C4H6PtS6 (space group P21/c, No. 14) | r²SCAN+rVV10 | cohesive energy with SOC: 4.13 eV/atom
rubidium tetraperoxomolybdate(VI) (space group P21/c, No. 14) | r²SCAN with spin–orbit coupling | valence-band spin splitting Δv: 0.00 meV | valence-band spin-splitting constant: 0.00 eV Å | conduction band spin-splitting energy: 0.00 meV | spin-splitting strength α in the conduction band: 0.00 eV Å
IrNiKCl6 (space group P312, No. 149) | r²SCAN+U+rVV10 | Weiss constant θ: 0.32 K
C2H10F7N2Ta (space group C2/c, No. 15) | r²SCAN+rVV10 | volume per atom: 9.1 Å³ per atom; vs expt.: volume = 9.46 Å³/atom (100 K, diffraction)
Co3Er2Si5 (space group C2/c, No. 15) | r²SCAN (remark: metallic, and in good metals electrons carry most of the heat) | B/G ratio: 1.62 | speed of sound (longitudinal): 6.08 km s⁻¹ | transverse sound velocity: 3.54 km s⁻¹ | average sound speed v_avg: 3.93 km s⁻¹ | Debye temperature θD: 481 K | κL,min: 1.2 W/m·K
In2NbTi3 (space group P4/mmm, No. 123) | r²SCAN | 3d-projected local density of states at the Fermi level per eV per titanium atom: 0.75 | 4d-projected local density of states at the Fermi level per eV per niobium atom: 0.58 | 5s-projected local density of states at the Fermi level per eV per indium atom: 0.007 | 5p-projected local density of states at the Fermi level per eV per indium atom: 0.14
Sc3SiC (space group Cmcm, No. 63) | r²SCAN | ε2^inter(0.5 eV): 20 | ε2^inter(0.75 eV): 13 | ε2^inter(1 eV): 12 | ε2^inter(1.25 eV): 12 | ε2^inter(1.5 eV): 14 | ε2^inter(2 eV): 16
LiNa2PSe4 (space group I-4, No. 82) | r²SCAN+rVV10 | splitting of the top two valence bands: 0.00 eV
Au4SnSb (space group F-43m), 119Sn Mössbauer spectrum | r²SCAN | Sn isomer shift δ (vs. CaSnO3 or SnO2): 3.30 mm/s | Mössbauer quadrupole splitting of tin: 0.00 mm/s
TiLiRb2Sb2 (space group Ibam, No. 72) | r²SCAN+rVV10 | electric field gradient Vzz at Sb: 9.56 ×10²¹ V/m² | (Vxx − Vyy)/Vzz at the Sb site: 0.44 | magnitude of CQ(Sb): 126 MHz | maximum antimony nuclear quadrupole resonance (NQR) frequency: 36.4 MHz
Bi2GeSe4 (space group R-3m, No. 166) | r²SCAN+rVV10 | conduction-band effective mass: 0.20 m₀
Co4Cu3CaO12 (space group Im-3, No. 204) | r²SCAN+U | DOS at EF: 0.39 per eV per atom
InHoBa2S5 (space group Cmc21, No. 36) | r²SCAN+rVV10 | electron effective mass me* along the a direction: 0.22 m₀ | c-axis electron effective mass: 0.39 m₀ | effective electron mass in the b direction: 0.66 m₀
Y2NiPt2 (space group Immm) | r²SCAN | 4d-projected local density of states at the Fermi level per eV per yttrium atom: 0.85 | 3d-projected local density of states at the Fermi level per eV per nickel atom: 0.97 | 5d-projected local density of states at the Fermi level per eV per platinum atom: 0.26
Ni4Mg8Ca (space group I4/mmm, No. 139) | r²SCAN | volume per atom: 17.6 Å³ per atom
zinc-blende magnesium sulfide | r²SCAN | splitting of the top two valence bands: 0.00 eV
Y2AuAl (space group P4/mmm) | r²SCAN | density of states at the Fermi level with spin-orbit coupling: 0.47 per eV per atom
Hg3TlSb2Br3 (space group Pbcm, No. 57) | HSE | calculated energy band gap: 1.55 eV
PtNi6Y12 (space group Im-3, No. 204) | r²SCAN | volume magnetization μ0M: 0.10 T | spin polarisation P(EF): -19 %
Ga2CuRbCl8 (space group P-3, No. 147) | r²SCAN+rVV10 | conduction-band density-of-states effective mass: 0.49 m₀ | effective density of states in the conduction band at room temperature: 8.5e+18 cm⁻³ | energy offset of the second conduction band from the first: 0.81 eV | hole eff. mass: 33 m₀ | hole density-of-states effective mass: 30 m₀ | effective density of states for holes at room temperature: 4.2e+21 cm⁻³
CrV6Ge (space group Amm2, No. 38) | r²SCAN | ωp: 3.48 eV | Fermi-surface rms average of vF: 2.41 ×10⁵ m/s | resistivity–mean free path product (ρλ): 10.8 ×10⁻¹⁶ Ω m² | ħω_p,min: 2.74 eV | highest plasma frequency ωp in any direction: 4.12 eV | product of resistivity and electron mean free path along the most favourable axis: 7.98 ×10⁻¹⁶ Ω m²
CoZn3 (space group P63/mmc) | r²SCAN | ε2^inter(0.5 eV): 87 | ε2^inter(0.75 eV): 46 | ε2^inter(1 eV): 63 | ε2^inter(1.25 eV): 38 | ε2^inter(1.5 eV): 31 | ε2^inter(2 eV): 21
VNbBa2S6 (space group C2/m, No. 12) | r²SCAN | max. atomic-sphere spin moment ms: 1.44 μ_B
Co3AgBa2F12 (space group C2/m, No. 12) | r²SCAN+U | mean Bader atomic volume of silver: 18.1 Å³ | mean Bader atomic volume of barium: 25.2 Å³ | mean Bader atomic volume of cobalt: 8.6 Å³ | mean Bader atomic volume of fluorine: 13.2 Å³
AuCaSrSi3 (space group Fmmm, No. 69) | r²SCAN | ratio of absorption cross-section to particle volume for a small sphere suspended in water at wavelengths of 400 to 700 nm: 9.7 μm²/μm³ | ratio of absorption cross-section to particle volume for a small sphere suspended in water at wavelengths of 700 to 1350 nm: 6.4 μm²/μm³
Be2CuNa2O4 (space group C2/m, No. 12) | r²SCAN | Be–O nearest-neighbor distance: 1.60 angstrom | Cu–O nearest-neighbor distance: 1.93 angstrom | Na–O nearest-neighbor distance: 2.27 angstrom
Al3Nb12Ta (space group Pmmm, No. 47) | r²SCAN | hyperbolic spectral bandwidth Δ(ħω): 0.00 eV | average interband ε₂ between 800 and 2500 nm: 64
Rh2Hf8O (space group C2/m, No. 12) | r²SCAN | E_f: -0.84 eV/atom
MgAs4 (space group P21/c) | r²SCAN | B/G ratio: 1.62 | speed of sound (longitudinal): 4.46 km s⁻¹ | transverse sound velocity: 2.60 km s⁻¹ | average sound speed v_avg: 2.88 km s⁻¹ | Debye temperature θD: 300 K | κL,min: 0.66 W/m·K
Ti5Mn4Au (space group P4/mmm) | r²SCAN | ħω_p (intraband, unscreened): 3.66 eV | lowest unscreened intraband plasma energy over electric-field directions: 3.39 eV | lowest plasmon frequency: 10.13 eV | solar absorptance αs (opaque): 42 % | luminous transmittance of a 10 nm thick film: 20 % | hyperbolic spectral bandwidth Δ(ħω): 0.00 eV
K2TaF7 (space group Pnma) | r²SCAN | cohesive energy with SOC: 5.00 eV/atom
PtRh3Sr2Sb4 (space group P-4m2, No. 115) | r²SCAN | ratio of absorption cross-section to particle volume for a small sphere suspended in water at wavelengths of 400 to 700 nm: 29 μm²/μm³ | ratio of absorption cross-section to particle volume for a small sphere suspended in water at wavelengths of 700 to 1350 nm: 7.3 μm²/μm³